Simulation summary

With GGA-PBEsol, we obtain for ZrTa2C3 [C2/m, no. 12] (+0.75% isotropic strain within the (001) plane) a lattice constant a of 16.68 Å, a lattice constant b of 3.214 Å, a lattice constant c of 5.502 Å, a density of 11.70 g/cm³, a mean distance to the nearest neighbour of 2.241 Å and a shortest distance from Ta to its first shell of neighbours of 2.219 Å.
With r²SCAN, we obtain for NbZr2O6 [P-3m1, no. 164] (+1.2% isotropic strain within the (0001) plane) a lattice constant a of 3.616 Å, a lattice constant c of 8.623 Å, a density of 6.315 g/cm³, a mean distance to the nearest neighbour of 2.171 Å, a shortest distance from Zr to its first shell of neighbours of 2.197 Å and a longest distance from Zr to its first shell of neighbours of 2.211 Å.
With PBE+D3(BJ), we obtain for Mo3SnS4Se4 [Pmm2, no. 25] a lattice constant a of 3.244 Å, a lattice constant b of 12.35 Å, a lattice constant c of 5.955 Å, a density of 5.919 g/cm³ and a mean distance to the nearest neighbour of 2.470 Å.
With GGA-PBEsol, we obtain for NaLiV2Se4 [P2/m, no. 10] a lattice constant a of 6.466 Å, a lattice constant b of 3.602 Å, a lattice constant c of 6.605 Å, a density of 4.833 g/cm³, a mean distance to the nearest neighbour of 2.605 Å and a β of the conventional cell of 90.17 °.
Experimentally, TaNO (baddeleyite (monoclinic), P21/c) has a = 4.967, b = 5.035, c = 5.183 Å (300 K, powder XRD, on the paper's own axes). Calculations on beta-TaNO [P21/c] (-1.2% uniaxial strain along [001]) with r²SCAN yield a lattice constant a of 4.988 Å, a lattice constant b of 5.061 Å, a lattice constant c of 5.133 Å, a density of 10.96 g/cm³, a mean distance to the nearest neighbour of 2.028 Å and a shortest distance from Ta to its first shell of neighbours of 2.016 Å.
With r2SCAN+rVV10, we obtain for Sn2PtS3Se3 [Cm, no. 8] (+0.8% isotropic strain within the (001) plane) a lattice constant a of 19.27 Å, a lattice constant b of 3.732 Å, a lattice constant c of 5.843 Å, a density of 6.052 g/cm³, a mean distance to the nearest neighbour of 2.527 Å and a shortest distance from Se to its first shell of neighbours of 2.518 Å.
In the lab, K4CdP2 (R-3m) shows a = 5.681 Å (single crystal, single-crystal X-ray diffraction). With GGA-PBEsol, we obtain for K4CdP2 [R-3m, no. 166] a lattice constant a of 5.627 Å, a lattice constant c of 26.85 Å, a density of 2.238 g/cm³ and a mean distance to the nearest neighbour of 2.890 Å.
Calculations on Sc3Mn2Ge3 [Cmcm, no. 63] with GGA-PBE yield a lattice constant a of 4.038 Å, a lattice constant b of 10.51 Å and a lattice constant c of 13.29 Å.
Calculations on HfNb3O8 [Cmmm, no. 65] with GGA-PBEsol yield a lattice constant a of 6.825 Å, a lattice constant b of 6.901 Å, a lattice constant c of 6.047 Å, a density of 6.824 g/cm³, a mean distance to the nearest neighbour of 2.034 Å and a shortest distance from Nb to its first shell of neighbours of 2.020 Å.
With GGA-PBEsol, we obtain for Cs2Pb2Cl3Br3 [P4mm, no. 99] (at 0.5 gigapascals) a lattice constant a of 5.698 Å, a lattice constant c of 11.54 Å, a density of 4.550 g/cm³, a mean distance to the nearest neighbour of 3.017 Å, a shortest distance from Cs to its first shell of neighbours of 3.681 Å and a longest distance from Cs to its first shell of neighbours of 4.086 Å.
Calculations on Hf9V3WP [P63/mmc] with GGA-PBE yield a lattice constant a of 8.560 Å and a lattice constant c of 8.539 Å.
With r²SCAN, we obtain for ordered GeS0.5Te0.5 [Cm, no. 8] (at 4 gigapascals) a lattice constant a of 7.160 Å, a lattice constant b of 3.946 Å, a lattice constant c of 12.94 Å, a density of 5.668 g/cm³, a mean distance to the nearest neighbour of 2.571 Å and a shortest distance from S to its first shell of neighbours of 2.432 Å.
Calculations on GaB4P5 [Cm] (+2.4% biaxial strain in the (001) plane) with GGA-PBEsol yield a lattice constant a of 11.26 Å, a lattice constant b of 3.381 Å, a lattice constant c of 8.173 Å, a density of 3.301 g/cm³, a mean distance to the nearest neighbour of 2.013 Å and a shortest distance from P to its first shell of neighbours of 1.966 Å.
Calculations on Cu2InAlSe4 [P-3m1, no. 164] with GGA-PBE yield a lattice constant a of 3.952 Å, a lattice constant c of 14.76 Å, a density of 4.862 g/cm³, a mean distance to the nearest neighbour of 2.377 Å, a shortest distance from Al to its first shell of neighbours of 2.633 Å and a longest distance from Al to its first shell of neighbours of 2.633 Å.
When ScB2 (P6/mmm) is measured, a = 3.146, c = 3.518 Å (hexagonal) and the density is 3.665 g/cm³ (AlB2 type, calculated from lattice constants, X-ray). With GGA-PBEsol, we obtain for AlB2-type ScB2 a lattice constant a of 3.129 Å, a lattice constant c of 3.488 Å, a density of 3.739 g/cm³ and a mean distance to the nearest neighbour of 2.041 Å.
Calculations on CsKH2F4 [I422, no. 97] with GGA-PBEsol yield a lattice constant a of 5.925 Å, a lattice constant c of 7.322 Å, a density of 3.230 g/cm³, a mean distance to the nearest neighbour of 1.596 Å, a shortest distance from Cs to its first shell of neighbours of 2.939 Å and a longest distance from Cs to its first shell of neighbours of 2.939 Å.
Calculations on In2MnSnTe4 [I-42m, no. 121] with GGA-PBEsol yield a lattice constant a of 8.282 Å, a lattice constant c of 6.795 Å, a density of 6.510 g/cm³ and a mean distance to the nearest neighbour of 2.893 Å.
Calculations on CdPtH6 [R-3, no. 148] (at 6 gigapascals) with GGA-PBEsol yield a lattice constant a of 4.341 Å, a lattice constant c of 11.60 Å, a density of 8.252 g/cm³, a mean distance to the nearest neighbour of 1.687 Å, a shortest distance from Cd to its first shell of neighbours of 2.048 Å and a longest distance from Cd to its first shell of neighbours of 2.048 Å.
With r²SCAN, we obtain for SrZrO2 [R3m, no. 160] a lattice constant a of 3.654 Å, a lattice constant c of 19.92 Å, a density of 4.561 g/cm³ and a mean distance to the nearest neighbour of 2.144 Å.
Calculations on ordered Mg0.5Zn0.5Se [P63mc, no. 186] (+1.2% isotropic strain within the (0001) plane) with GGA-PBE yield a lattice constant a of 4.197 Å, a lattice constant c of 13.44 Å, a density of 4.010 g/cm³, a mean distance to the nearest neighbour of 2.522 Å, a shortest distance from Zn to its first shell of neighbours of 2.487 Å and a longest distance from Zn to its first shell of neighbours of 2.544 Å.
Calculations on CoNi2B3 [C2/m] (at 1.5 GPa) with r²SCAN yield a lattice constant a of 7.231 Å, a lattice constant b of 2.896 Å, a lattice constant c of 8.897 Å, a density of 7.442 g/cm³, a mean distance to the nearest neighbour of 1.924 Å and a shortest distance from B to its first shell of neighbours of 1.774 Å.
Calculations on CaZrRh2In10 [Pmmm, no. 47] with GGA-PBE yield a lattice constant a of 4.653 Å, a lattice constant b of 7.425 Å, a lattice constant c of 9.326 Å, a density of 7.655 g/cm³, a mean distance to the nearest neighbour of 2.886 Å and a shortest distance from Rh to its first shell of neighbours of 2.757 Å.
With LDA, we obtain for NiAuSn8 [C222, no. 21] (-1% isotropic strain within the (001) plane) a lattice constant a of 6.273 Å, a lattice constant b of 11.22 Å, a lattice constant c of 6.402 Å, a density of 8.880 g/cm³, a mean distance to the nearest neighbour of 2.679 Å and a shortest distance from Ni to its first shell of neighbours of 2.655 Å.
Experiment gives LiSrNiF6 (P-31c) a = 5.124, c = 10.341 Å (LiCaAlF6 type). Calculations on LiSrNiF6 [P-31c] with PBE+U yield a lattice constant a of 5.225 Å and a lattice constant c of 10.44 Å.